Computed values

crystal	symmetry	theory	remark	result	experiment
CaMgS2	Fd-3m, no. 227	HSE	-	theoretical Eg^dir 3.72 eV	-
ThHfN2Te	I-4m2	HSE	-	theoretical Eg^dir 2.28 eV	-
trigonal magnesium arsenide	-	HSE	-	theoretical Eg^dir 1.73 eV; theoretical Eg (with SOC) 1.51 eV	Mg3As2 (cubic, Ia-3): band gap = 2.6 eV
Ca3Dy2O6	C2/m, no. 12	HSE	4f levels left out	theoretical Eg^dir 5.56 eV	-
Ac2TiO5	Pna21, no. 33	HSE	-	theoretical Eg^dir 5.32 eV; theoretical Eg (with SOC) 5.13 eV	-
Y2Pt2O7	Fd-3m	HSE	-	theoretical Eg^dir 3.61 eV	-
YCd(OH)3Cl2	P21/m, no. 11	HSE06+D3	-	theoretical Eg^dir 2.70 eV; theoretical Eg (with SOC) 2.68 eV; calculated density 3.82 g cm⁻³; energy relative to competing phases 65 meV atom⁻¹	-
ordoñezite (zinc antimonate)	-	HSE	-	theoretical Eg^dir 2.77 eV; theoretical Eg (with SOC) 2.77 eV	optical gap = 3.38 eV (the weak onset of a forbidden direct transition, at an unstated temperature, from a Tauc plot, on a single crystal), band gap = 3.31 eV (single crystal, 295 K, UV-vis absorption edge)
silica	Ia-3d, no. 230	HSE	-	theoretical Eg^dir 7.47 eV	SiO2 (P42/mnm): optical gap = 8.75 eV (single crystal, 290 K, optical absorption threshold)
Li2SrLaMgScN4	P21, no. 4	HSE	-	theoretical Eg^dir 2.85 eV; theoretical Eg (with SOC) 2.65 eV	-
La3Sb5O12	I-43m	HSE	-	theoretical Eg^dir 4.31 eV	-
Ba2(SO4)2·H2O	P21, no. 4	r²SCAN	-	theoretical Eg^dir 6.67 eV	-